{"compound": "Sn3Ge5", "space_group": "Cm", "system": "+4.5% shear strain between [010] and [100]", "method": "RPBE", "computed energy band gap [eV]": 0.00}
{"compound": "MgZnSi2O6", "space_group": "R3", "system": "at 6 GPa", "method": "GLLB-SC", "computed energy band gap [eV]": 7.83}
{"compound": "TaNbCN", "space_group": "P3m1, trigonal", "system": "uniaxially strained by -1.2% along [0001]", "method": "AM05", "density of electronic states g(E) within roughly 0.2 eV on either side of the Fermi level [states/eV per atom]": 0.507, "Fermi-surface average of vF [10⁵ m/s]": 3.813}
{"compound": "InN", "space_group": "P-6m2, hexagonal", "method": "GFN1-xTB (tight binding)", "remark": "doubtful: the cell is unstable against strain in DFT", "Hill-averaged shear modulus GH [GPa]": 24.89, "E_VRH [GPa]": 69.36, "VRH Poisson's ratio": 0.393, "longitudinal sound speed in the polycrystalline material [km/s]": 4.496, "transverse sound velocity vt of the polycrystalline aggregate [km/s]": 1.885, "ΘD (elastic) [K]": 255.8, "measured": "InN (P63mc): Debye temperature 674 K (300 K)"}
{"compound": "ordered NbAs₀.₂₅P₀.₇₅", "space_group": "C2, monoclinic", "method": "PET-OMAD-S (machine-learned potential)", "Hill-averaged shear modulus GH [GPa]": 89.48, "E_VRH [GPa]": 228.9}
{"compound": "HfOs", "space_group": "Pm-3m", "system": "+2% biaxial strain in the (111) plane", "method": "DFT-PBE", "lattice parameter a [Å]": 3.282, "D_calc [g/cm³]": 17.34, "average nearest-neighbor distance [Å]": 2.775, "shortest Os–neighbor distance in the first coordination shell [Å]": 2.775, "maximum first-shell Os–neighbour separation r_max [Å]": 2.864, "perpendicular strain ε⊥ along the (111) normal [%]": -1.544, "measured": "unstrained HfOs (CsCl type, Pm-3m): a = 3.239 Å"}
{"compound": "Th₃Al₂", "space_group": "P4/mbm, tetragonal", "method": "DFT-PBEsol", "lowest ω_opt(Γ) (< 0 if imaginary) [cm⁻¹]": 42.98}
{"compound": "HgMg2S3", "space_group": "P63mc", "method": "RPBE", "formation energy [eV per atom]": -1.13}
{"compound": "GeO₂", "space_group": "C222₁, orthorhombic", "method": "PET-OMAD-S (machine-learned potential)", "remark": "without LO-TO splitting", "maximum zone-center phonon frequency (no LO-TO splitting) [cm⁻¹]": 1029, "measured": "GeO2 (rutile, P42/mnm): highest zone-centre phonon 870 cm⁻¹ (single crystal, B2g, Raman)"}
{"compound": "NiGe", "space_group": "Pm-3m, cubic", "method": "DFT-PBE", "density of electronic states g(E) within roughly 0.2 eV on either side of the Fermi level [states/eV per atom]": 0.533, "Fermi-surface average of vF [10⁵ m/s]": 6.291}
{"compound": "SrCu₂O₃", "space_group": "Cmmm, orthorhombic", "system": "at 4.5 GPa", "method": "DFT-PBEsol", "density of electronic states g(E) within roughly 0.2 eV on either side of the Fermi level [states/eV per atom]": 0.304}
{"compound": "MgZn₂PSb", "space_group": "P4mm, tetragonal", "method": "DFT-PBE", "computed energy band gap [eV]": 0.00}
{"compound": "SnGeSi2O8", "space_group": "C2", "system": "-3% biaxial strain in the (001) plane", "method": "DFT-PBE", "lattice parameter a [Å]": 7.073, "b-axis lattice constant [Å]": 7.054, "unit cell dimension c [Å]": 7.431, "D_calc [g/cm³]": 3.363, "average nearest-neighbor distance [Å]": 1.674, "shortest O–neighbor distance in the first coordination shell [Å]": 1.636}
{"compound": "NaLaRuTaO6", "space_group": "F-43m", "method": "RPBE", "computed energy band gap [eV]": 0.00}
{"compound": "Mo₂TaS₅Se", "system": "sheet", "method": "DFT-PBE", "remark": "doubtful", "work function φ [eV]": 5.59}
{"compound": "TiNbO4", "space_group": "I41md", "method": "PET-OMat-S (machine-learned potential)", "Hill-averaged shear modulus GH [GPa]": 80.40, "E_VRH [GPa]": 212.4, "elastic tensor component C11 [GPa]": 412.4, "elastic tensor component C12 [GPa]": 32.64, "elastic tensor component C13 [GPa]": 137.3, "elastic tensor component C33 [GPa]": 343.6}
{"compound": "TaRuRhCo", "space_group": "Pmmm, orthorhombic", "system": "uniaxially strained by -1.5% along [010]", "method": "DFT-PBEsol", "remark": "without LO-TO splitting", "maximum zone-center phonon frequency (no LO-TO splitting) [cm⁻¹]": 235}
{"compound": "Cs4SeS4", "space_group": "P-43m", "system": "+3% biaxial strain in the (111) plane", "method": "PBEsol+D3(BJ)", "average volume per atom [Å³/atom]": 35.7}
{"compound": "InSc5N6", "space_group": "Cm", "method": "WC", "formation energy [eV per atom]": -1.86}
{"compound": "CrTaO₄", "space_group": "Cmmm, orthorhombic", "method": "DFT-PBE", "average volume per atom [Å³/atom]": 11.1}
{"compound": "Ni3Sn4", "space_group": "C2/m", "method": "AM05", "density of electronic states g(E) within roughly 0.2 eV on either side of the Fermi level [states/eV per atom]": 0.409}
{"compound": "YAu2", "space_group": "P6/mmm", "system": "at 3 GPa", "method": "LDA+U", "average volume per atom [Å³/atom]": 19.6}
{"compound": "MgSbF5", "space_group": "P21/c", "method": "DFT-r2SCAN", "electron effective mass m* [m_0]": 0.92}
{"compound": "modified spinel Mg₂SiO₄", "system": "uniaxially strained by -1% along [001]", "method": "DFT-PBEsol", "lattice parameter a [Å]": 5.726, "b-axis lattice constant [Å]": 11.49, "unit cell dimension c [Å]": 8.179, "D_calc [g/cm³]": 3.474, "average nearest-neighbor distance [Å]": 1.786, "shortest Mg–neighbor distance in the first coordination shell [Å]": 2.020, "measured": "Mg2SiO4 (Imma): a = 5.698, b = 11.438, c = 8.257 Å (diffraction, on the paper's own axes); unstrained Mg2SiO4 (β, Imma): density 3.47 g/cm³ (298 K)"}
{"compound": "VSnS₄", "space_group": "C2/m, monoclinic", "method": "PBE+D3(BJ)", "average volume per atom [Å³/atom]": 19.5}
{"compound": "RhCo", "space_group": "R-3m, rhombohedral", "system": "-3% biaxial strain parallel to (11-20)", "method": "DFT-PBEsol", "remark": "doubtful", "energy relative to the unstrained structure [meV per atom]": 38.09}
{"compound": "As₂STe₂", "system": "sheet", "method": "DFT-PBE", "remark": "doubtful", "EA [eV]": 5.18}
{"compound": "monoclinic LiYO₂", "system": "-1.2% biaxial strain parallel to (001)", "method": "vdW-DF-cx", "electron effective mass m* [m_0]": 0.48}
{"compound": "MnFePt₆", "space_group": "P4/mmm, tetragonal", "system": "uniaxially strained by +1% along [110]", "method": "DFT-r2SCAN", "computed energy band gap [eV]": 0.00}
{"compound": "Co2ZrSi2", "space_group": "I4/mmm", "method": "DFT-PBEsol", "average volume per atom [Å³/atom]": 13.1}
{"compound": "PdTe₂", "space_group": "P-3m1, trigonal", "system": "at 6 GPa", "method": "rVV10", "density of electronic states g(E) within roughly 0.2 eV on either side of the Fermi level [states/eV per atom]": 0.508, "Fermi-surface average of vF [10⁵ m/s]": 6.864}
{"compound": "PdAuSn₈", "space_group": "C222, orthorhombic", "system": "+3% biaxial strain parallel to (100)", "method": "DFT-PBE", "average in-plane normal stress (+ tensile, − compressive) [GPa]": 1.550}